Calculations on tetragonal Cu₂InGaTe₄ (No. 82) with r²SCAN yield a r2SCAN electronic dielectric constant of 11.73.

Calculations on monoclinic Cd₂Ge₂As₃P (No. 5) with r²SCAN yield a r2SCAN electronic dielectric constant of 13.26.

With r²SCAN, we obtain for Mg2CdO3 (P-3m1) a r2SCAN electronic dielectric constant of 3.78.

Calculations on K2Cd3F8 (R-3m) with r²SCAN yield a r2SCAN electronic dielectric constant of 2.05.

With r²SCAN, we obtain for CdSc2O4 (Pnma) a r2SCAN electronic dielectric constant of 4.48.

Calculations on wurtzite-stannite Cu₂CdGeS₄ (No. 31) with r²SCAN yield a r2SCAN electronic dielectric constant of 7.82.

Calculations on AlPO4 (P6222) with r²SCAN yield a r2SCAN electronic dielectric constant of 2.20. In experiments on AlPO4 (P3221), the electronic permittivity is 2.32 (in the basal plane, optical value quoted from Weber's handbook).

With r²SCAN, we obtain for tetragonal LaCuOSe (No. 129) a r2SCAN electronic dielectric constant of 7.14.

Calculations on Sr2Hf7O16 (R-3) with r²SCAN yield a r2SCAN electronic dielectric constant of 4.23.

Calculations on Sc6SeO12 (R-3) with r²SCAN yield a r2SCAN electronic dielectric constant of 4.49.

With r²SCAN, we obtain for tetragonal AgCuGa₂Se₄ (No. 82) a r2SCAN electronic dielectric constant of 8.94.

With r²SCAN, we obtain for Ca3PI3 (I4132) a r2SCAN electronic dielectric constant of 4.57.

Calculations on chalcopyrite AgAlTe₂ with r²SCAN yield a r2SCAN electronic dielectric constant of 7.58.

Calculations on tetragonal CaHI (No. 129) with r²SCAN yield a r2SCAN electronic dielectric constant of 4.19.